{"formula": "chalcopyrite MgSiAs2", "sg": "I-42d", "case": "-4.5% biaxial strain in the (100) plane", "xc": "HSE06", "unit-cell edge length c [Å]": 10.21, "D_calc [g/cm^3]": 3.790, "⟨dNN⟩ [Å]": 2.384, "shortest bond length from Mg to its first coordination sphere [Å]": 2.576, "maximum distance from Mg to its first-shell neighbors [Å]": 2.588, "out-of-plane strain ε⊥ for the (100) orientation [%]": 4.164, "lab value": "unstrained MgSiAs2 (I-42d): a = 5.908, c = 10.6 Å"}
{"formula": "ordered GaSe0.75S0.25", "sg": "P6_3mc", "case": "-1.2% uniaxial deformation along [1-100]", "xc": "r2SCAN+D3(BJ)", "remark": "doubtful", "unit-cell edge length c [Å]": 31.89}
{"formula": "BaHgAsF", "sg": "P4/nmm", "xc": "r2SCAN", "remark": "doubtful", "unit-cell edge length c [Å]": 9.310}
{"formula": "Ti4WCu3", "sg": "P4/mmm", "case": "-3% biaxial strain in the (100) plane", "xc": "r2SCAN", "unit-cell edge length c [Å]": 11.78, "D_calc [g/cm^3]": 8.058, "⟨dNN⟩ [Å]": 2.665, "shortest bond length from Cu to its first coordination sphere [Å]": 2.643, "maximum distance from Cu to its first-shell neighbors [Å]": 3.260, "out-of-plane strain ε⊥ for the (100) orientation [%]": 4.102}
{"formula": "barium gold phosphide (BaAu2P2)", "sg": "I4/mmm", "xc": "r2SCAN", "remark": "doubtful", "unit-cell edge length c [Å]": 9.842}
{"formula": "nickel hafnium silicide (Ni4HfSi3)", "sg": "Cmm2", "xc": "PBEsol", "remark": "doubtful", "unit-cell edge length c [Å]": 5.573}
{"formula": "LuHI2", "sg": "P6_3/mmc", "case": "+0.8% uniaxial deformation along [11-20]", "xc": "HSE06+D3", "remark": "doubtful: the cell may not be fully relaxed", "unit-cell edge length c [Å]": 15.75, "D_calc [g/cm^3]": 6.795, "average lateral strain [%]": -0.159}
{"formula": "C2H7N3O2", "sg": "P-1", "case": "pressurized to 2 GPa", "xc": "r2SCAN+D3(BJ)", "remark": "doubtful: two programs disagree under rVV10", "unit-cell edge length c [Å]": 8.253, "lab value": "C2H7N3O2 (P-1): a = 4.345, b = 6.295, c = 8.543 Å (single crystal, 293 K, single-crystal X-ray diffraction, on the paper's own axes)"}
{"formula": "CuAuSn", "sg": "I4/mmm", "case": "+2.4% uniaxial strain along [100]", "xc": "r2SCAN", "unit-cell edge length c [Å]": 12.65, "D_calc [g/cm^3]": 11.50, "⟨dNN⟩ [Å]": 2.676, "shortest bond length from Au to its first coordination sphere [Å]": 2.632, "maximum distance from Au to its first-shell neighbors [Å]": 2.957, "average lateral strain [%]": -0.734}
{"formula": "uranium molybdenum sulfide (UMo6S8)", "sg": "R-3", "case": "biaxial ε∥ = +2%, (10-10) plane", "xc": "PBEsol", "unit-cell edge length c [Å]": 11.55, "D_calc [g/cm^3]": 6.754, "⟨dNN⟩ [Å]": 2.434, "shortest bond length from U to its first coordination sphere [Å]": 2.799, "maximum distance from U to its first-shell neighbors [Å]": 2.954, "out-of-plane strain ε⊥ for the (10-10) orientation [%]": -1.700, "lab value": "unstrained UMo6S8 (rhombohedral, R-3): a = 9.05, c = 11.32 Å (hexagonal axes)"}
{"formula": "Al3BN4", "sg": "P-6m2", "xc": "r2SCAN", "remark": "doubtful", "unit-cell edge length c [Å]": 8.275}
{"formula": "niobium sulfide (NbS2)", "sg": "R-3m", "case": "-2% uniaxial deformation along [11-20]", "xc": "r2SCAN+D3(BJ)", "unit-cell edge length c [Å]": 18.19, "D_calc [g/cm^3]": 4.439, "⟨dNN⟩ [Å]": 2.465, "shortest bond length from S to its first coordination sphere [Å]": 2.465, "maximum distance from S to its first-shell neighbors [Å]": 2.474, "average lateral strain [%]": 0.418, "lab value": "unstrained NbS2 (rhombohedral, R3m): density 4.4 g/cm³ (298 K)"}
{"formula": "ordered CuCdP0.5Sb0.5", "sg": "R3m", "xc": "PBEsol", "remark": "doubtful", "unit-cell edge length c [Å]": 24.60}
{"formula": "C6H9FO4", "sg": "P2_12_12_1", "xc": "r2SCAN+D3(BJ)", "remark": "doubtful: two programs disagree under rVV10", "unit-cell edge length c [Å]": 11.53, "lab value": "a = 7.357, b = 8.286, c = 11.789 Å (150 K, diffraction, on the paper's own axes)"}
{"formula": "AgInSe2", "sg": "P42/m", "case": "-1% uniaxial strain along [100]", "xc": "HSE06", "unit-cell edge length c [Å]": 6.890, "D_calc [g/cm^3]": 4.163, "⟨dNN⟩ [Å]": 2.523, "shortest bond length from Ag to its first coordination sphere [Å]": 2.489, "maximum distance from Ag to its first-shell neighbors [Å]": 2.492, "average lateral strain [%]": -0.048, "lab value": "unstrained AgInSe2 (chalcopyrite, I-42d): density 5.81 g/cm³ (X-ray)"}
{"formula": "Hf2CrMn3 intermetallic", "sg": "R-3m", "case": "biaxial ε∥ = +1.2%, (10-10) plane", "xc": "PBEsol", "unit-cell edge length c [Å]": 11.83, "D_calc [g/cm^3]": 11.32, "⟨dNN⟩ [Å]": 2.569, "shortest bond length from Cr to its first coordination sphere [Å]": 2.429, "maximum distance from Cr to its first-shell neighbors [Å]": 2.443, "out-of-plane strain ε⊥ for the (10-10) orientation [%]": -1.300}
{"formula": "chromium fluoride (CrF6)", "sg": "R-3", "case": "biaxial ε∥ = +0.75%, (11-20) plane", "xc": "r2SCAN+rVV10", "remark": "doubtful: two programs disagree under rev-vdW-DF2", "unit-cell edge length c [Å]": 12.97}
{"formula": "MoCrIr6 intermetallic", "sg": "P4/mmm", "case": "-1.5% uniaxial deformation along [100]", "xc": "PBEsol", "unit-cell edge length c [Å]": 3.840, "D_calc [g/cm^3]": 19.57, "⟨dNN⟩ [Å]": 2.652, "shortest bond length from Mo to its first coordination sphere [Å]": 2.660, "maximum distance from Mo to its first-shell neighbors [Å]": 2.706, "average lateral strain [%]": 0.326}
{"formula": "CsCuF6", "sg": "R-3", "case": "+1.5% biaxial strain in the (10-10) plane", "xc": "HSE06", "unit-cell edge length c [Å]": 8.090, "D_calc [g/cm^3]": 3.528, "⟨dNN⟩ [Å]": 1.928, "shortest bond length from F to its first coordination sphere [Å]": 1.753, "maximum distance from F to its first-shell neighbors [Å]": 1.753, "out-of-plane strain ε⊥ for the (10-10) orientation [%]": -1.220}
{"formula": "La4Ti3O12", "sg": "R-3", "case": "-3% biaxial strain in the (11-20) plane", "xc": "r2SCAN", "unit-cell edge length c [Å]": 25.41, "D_calc [g/cm^3]": 6.570, "⟨dNN⟩ [Å]": 2.006, "shortest bond length from O to its first coordination sphere [Å]": 1.844, "maximum distance from O to its first-shell neighbors [Å]": 2.114, "out-of-plane strain ε⊥ for the (11-20) orientation [%]": 2.193, "lab value": "unstrained La4Ti3O12 (12R, R-3): a = 5.551, c = 26.178 Å"}
{"formula": "InBi intermetallic", "sg": "P4/nmm", "case": "biaxial ε∥ = +1.5%, (100) plane", "xc": "PBEsol", "unit-cell edge length c [Å]": 4.984, "D_calc [g/cm^3]": 9.041, "⟨dNN⟩ [Å]": 3.110, "shortest bond length from In to its first coordination sphere [Å]": 3.110, "maximum distance from In to its first-shell neighbors [Å]": 3.954, "out-of-plane strain ε⊥ for the (100) orientation [%]": -1.446, "lab value": "unstrained InBi (tetragonal PbO (B10) type, P4/nmm): c = 4.773 Å (X-ray diffraction)"}
{"formula": "lanthanum lead oxide (La4Pb2O)", "sg": "I4/mmm", "case": "-1.2% uniaxial deformation along [100]", "xc": "r2SCAN", "unit-cell edge length c [Å]": 18.14, "D_calc [g/cm^3]": 7.719, "⟨dNN⟩ [Å]": 2.900, "shortest bond length from La to its first coordination sphere [Å]": 2.402, "maximum distance from La to its first-shell neighbors [Å]": 4.022, "average lateral strain [%]": 0.459}
{"formula": "Cd5ZnS3Se3", "sg": "P3m1", "case": "-2.25% biaxial strain in the (10-10) plane", "xc": "r2SCAN", "unit-cell edge length c [Å]": 20.23, "D_calc [g/cm^3]": 5.185, "⟨dNN⟩ [Å]": 2.517, "shortest bond length from Zn to its first coordination sphere [Å]": 2.431, "maximum distance from Zn to its first-shell neighbors [Å]": 2.547, "out-of-plane strain ε⊥ for the (10-10) orientation [%]": 2.645}
{"formula": "scheelite-type LuVO4", "sg": "I41/a", "case": "+0.8% uniaxial strain along [100]", "xc": "r2SCAN", "unit-cell edge length c [Å]": 10.98, "D_calc [g/cm^3]": 7.029, "⟨dNN⟩ [Å]": 1.826, "shortest bond length from O to its first coordination sphere [Å]": 1.727, "maximum distance from O to its first-shell neighbors [Å]": 1.732, "average lateral strain [%]": -0.278, "lab value": "LuVO4 (zircon-type, I41/amd): density 6.266 g/cm³ (single crystal, 296 K, X-ray density, single-crystal X-ray diffraction)"}
{"formula": "W3VSe8", "sg": "P-6m2", "case": "+0.8% biaxial strain in the (10-10) plane", "xc": "rev-vdW-DF2", "unit-cell edge length c [Å]": 26.25, "D_calc [g/cm^3]": 8.181, "⟨dNN⟩ [Å]": 2.531, "shortest bond length from V to its first coordination sphere [Å]": 2.489, "maximum distance from V to its first-shell neighbors [Å]": 2.496, "out-of-plane strain ε⊥ for the (10-10) orientation [%]": -0.253}
{"formula": "gadolinium manganese silicide (GdMnSi)", "sg": "P4/nmm", "case": "biaxial ε∥ = -0.5%, (100) plane", "xc": "PBEsol", "unit-cell edge length c [Å]": 7.020, "D_calc [g/cm^3]": 7.455, "⟨dNN⟩ [Å]": 2.565, "shortest bond length from Si to its first coordination sphere [Å]": 2.390, "maximum distance from Si to its first-shell neighbors [Å]": 2.397, "out-of-plane strain ε⊥ for the (100) orientation [%]": 0.502, "lab value": "unstrained GdMnSi (P4/nmm): a = 4.009, c = 7.183 Å (powder X-ray diffraction)"}
{"formula": "ordered Cd0.75Hg0.25S", "sg": "R3m", "case": "biaxial ε∥ = +2%, (11-20) plane", "xc": "r2SCAN", "unit-cell edge length c [Å]": 41.63, "D_calc [g/cm^3]": 5.291, "⟨dNN⟩ [Å]": 2.565, "shortest bond length from Hg to its first coordination sphere [Å]": 2.576, "maximum distance from Hg to its first-shell neighbors [Å]": 2.587, "out-of-plane strain ε⊥ for the (11-20) orientation [%]": -2.014}
{"formula": "alpha-Ga2O3", "case": "biaxial ε∥ = -2.4%, (10-10) plane", "xc": "HSE06", "unit-cell edge length c [Å]": 13.14, "D_calc [g/cm^3]": 6.619, "⟨dNN⟩ [Å]": 1.896, "shortest bond length from O to its first coordination sphere [Å]": 1.888, "maximum distance from O to its first-shell neighbors [Å]": 2.104, "out-of-plane strain ε⊥ for the (10-10) orientation [%]": 2.093, "lab value": "unstrained Ga2O3 (R-3c): a = 4.982, c = 13.433 Å (powder); unstrained Ga2O3 (α (corundum), R-3c): density 6.4762 g/cm³ (297 K, X-ray density)"}
{"formula": "magnesium zinc telluride (MgZn6Te7)", "sg": "R3m", "case": "biaxial ε∥ = +0.75%, (11-20) plane", "xc": "r2SCAN", "unit-cell edge length c [Å]": 75.45, "D_calc [g/cm^3]": 5.259, "⟨dNN⟩ [Å]": 2.666, "shortest bond length from Mg to its first coordination sphere [Å]": 2.736, "maximum distance from Mg to its first-shell neighbors [Å]": 2.814, "out-of-plane strain ε⊥ for the (11-20) orientation [%]": -0.513}
{"formula": "AuS2Cl", "sg": "C222_1", "case": "+1% uniaxial deformation along [100]", "xc": "HSE06+D3", "remark": "doubtful: two programs disagree under rev-vdW-DF2", "unit-cell edge length c [Å]": 4.477}
{"formula": "CdSnP2 chalcopyrite", "case": "biaxial ε∥ = +2%, (100) plane", "xc": "HSE06", "unit-cell edge length c [Å]": 11.81, "D_calc [g/cm^3]": 4.693, "⟨dNN⟩ [Å]": 2.547, "shortest bond length from P to its first coordination sphere [Å]": 2.528, "maximum distance from P to its first-shell neighbors [Å]": 2.599, "out-of-plane strain ε⊥ for the (100) orientation [%]": -2.190, "lab value": "unstrained CdSnP2 (I-42d): a = 5.9, c = 11.52 Å; unstrained CdSnP2 (chalcopyrite, I-42d): density 4.85 g/cm³ (298 K, X-ray)"}
{"formula": "Mg4RhPd2Ag intermetallic", "sg": "R-3m", "case": "biaxial ε∥ = +3%, (11-20) plane", "xc": "r2SCAN", "unit-cell edge length c [Å]": 22.61, "D_calc [g/cm^3]": 6.581, "⟨dNN⟩ [Å]": 2.699, "shortest bond length from Ag to its first coordination sphere [Å]": 2.771, "maximum distance from Ag to its first-shell neighbors [Å]": 3.271, "out-of-plane strain ε⊥ for the (11-20) orientation [%]": -2.576}